Simulation summary

LDA run on Cd5Se4Te (space group I4/mmm) finished: calculated band gap = 0.00 eV [measured: CdSe0.8Te0.2 (alloy, P63mc): band gap 1.56 eV (film, optical absorption)]
LDA run on MgCu2SiS4 (space group Pmn21), +1.5% (100) biaxial strain, out-of-plane dimension fixed finished: calculated band gap = 1.77 eV [measured: unstrained MgCu2SiS4 (Pmn21): optical gap 3.2 eV (at an unstated temperature, by diffuse reflectance)]
r2SCAN+D3(BJ) run on AgBiSb2Te4 (space group Fmmm) finished: calculated band gap = 0.00 eV
mBEEF run on BaCaBi (space group P4/nmm) finished: calculated band gap = 0.00 eV
HSE06 run on Co2HfGe2 (space group I4/mmm) finished: calculated band gap = 0.00 eV
LDA run on ZnPbTi4N2 (space group P-6m2), +1.6% (0001) biaxial strain, out-of-plane dimension fixed finished: calculated band gap = 0.00 eV
r2SCAN run on GeAs2S2Te2 (space group Imm2), lattice parameters set to GeSb2S2Te2 values finished: calculated band gap = 0.00 eV
B1WC run on RuO4 (space group C2/c), 1.5 GPa finished: calculated band gap = 3.43 eV
r2SCAN50 run on Fr8HfZrTe8 (space group Amm2) finished: calculated band gap = 4.95 eV
DD-r2SCANH run on sanmartinite (ZnWO4) finished: calculated band gap = 5.01 eV
LDA run on RuRh2Ga3 (space group P4/mmm) finished: calculated band gap = 0.00 eV
r2SCAN run on Mg2Y6N (space group Fm-3m) finished: calculated band gap = 0.00 eV
LDA run on Cu2CaGeTe4 (space group I-4) finished: calculated band gap = 0.00 eV
SCAN+rVV10 run on GaSBr (space group Amm2) finished: calculated band gap = 2.57 eV
PBEsol run on TiZnAu (space group I4mm) finished: calculated band gap = 0.00 eV
r2SCAN+D3(BJ) run on In2S3 (space group R-3m) finished: calculated band gap = 0.99 eV [measured: In2S3 (β, I41/amd): band gap 2.0 eV (direct)]
BEEF-vdW run on Ti8SnGeN4O2 (space group Imm2) finished: calculated band gap = 0.00 eV
PBEsol run on LaNiCd (space group P-62m) finished: calculated band gap = 0.00 eV
vdW-DF3-opt2 run on Ni2CuSe6 (space group C2/m) finished: calculated band gap = 0.00 eV
r2SCAN run on MnAu8Cu2 (space group C2/m) finished: calculated band gap = 0.00 eV
PBEsol+D3(BJ) run on Cs2Mg2KTlTe4 (space group Cm), +3% shear strain between [100] and [010] finished: calculated band gap = 1.74 eV
revM11 run on MgCdTe2 (space group Amm2), uniaxially strained by +3% along [010] finished: calculated band gap = 6.20 eV
HSE06 run on Cd2Hg3S2Te3 (space group Imm2), 6 GPa finished: calculated band gap = 0.00 eV
r2SCAN run on ScCu4As2 (space group P42/mnm) finished: calculated band gap = 0.00 eV
HSE06 run on ScAgCu2F8 (space group I-4), +1.2% biaxial strain in the (001) plane finished: calculated band gap = 3.02 eV
r2SCAN run on Mn5HgS4Se2 (space group P3m1) finished: calculated band gap = 0.35 eV
HSE06 run on CdHg2ZnTe4 (space group I-4), +1.6% (001) biaxial strain, out-of-plane dimension fixed finished: calculated band gap = 0.68 eV
PBEsol+DMFT run on FePd6Au (space group P4/mmm), lattice parameters set to FePd6Ni values finished: calculated band gap = 0.00 eV
DD-r2SCANH run on Bi2TeO6 (space group Cmce), 9 GPa finished: calculated band gap = 3.45 eV
HSE12 run on BaMoSe3 (space group Pm-3m) finished: calculated band gap = 0.00 eV
HSE03 run on Na3TaF8 (space group C2/c), 6 GPa finished: calculated band gap = 6.93 eV
GW (G0W0 from PBEsol) run on Rb2CaMgSb2 (space group P-4m2), -1% uniaxial strain along [001] finished: calculated band gap = 1.85 eV